Calculated properties

## Hf2CO [R-3m]
DFT-r2SCAN results
average DOS within approximately ±0.2 eV of the Fermi level: 0.247 states/eV per atom
average band velocity magnitude at E_F: 7.508 10⁵ m/s

## HfTi2N3 [Immm]
DFT-PBE results
cell length a: 3.088 angstrom
cell length b: 4.366 angstrom
lattice constant c: 9.253 angstrom

## B2 NiMn [Pm-3m], (110) surface, 8.3 Å film
DFT-PBE results
total magnetic moment per atom: 2.19 μ_B/atom

## (11-20) ordered AlP0.5As0.5 surface [P3m1], 3.9 Å slab
DFT-r2SCAN results
remark: doubtful: it includes the strain energy of another functional's geometry
E_surf: 0.73 J/m²

## GaAl2As3 [I-4m2]
DFT-PBE results
theoretical smallest direct gap: 1.103 eV

## Ga6Te2Se3S, atomically thin sheet
DFT-PBEsol results
ionisation energy: 5.66 eV

## (100) WTaGe2Si2 surface [C2/m], 8.2 Å slab
DFT-PBE results
E_surf: 1.67 J/m²

## LiH2N [Fddd]
PBE+D3(BJ) results
remark: doubtful: it includes the strain energy of another functional's geometry
ΔH_f: -0.57 eV atom⁻¹
observed: LiH2N (I-4): formation enthalpy -179.5 kJ/mol (powder, 298.15 K, National Bureau of Standards selected thermochemical value)

## AuAlV2O7 [C2], W substituting for V, 1 in 6
DFT-PBEsol results
energy of substitution: 1.83 eV

## BiSbSTe2, atomically thin sheet
HSE06@PBE results
ionisation energy: 5.52 eV

## ordered TaW1.5Mo0.5 [Cmm2]
RPBE results
average DOS within approximately ±0.4 eV of the Fermi level: 0.552 states/eV per atom

## Al2CuRu [Cmme]
DFT-PBEsol results
average DOS within approximately ±0.2 eV of the Fermi level: 0.482 states/eV per atom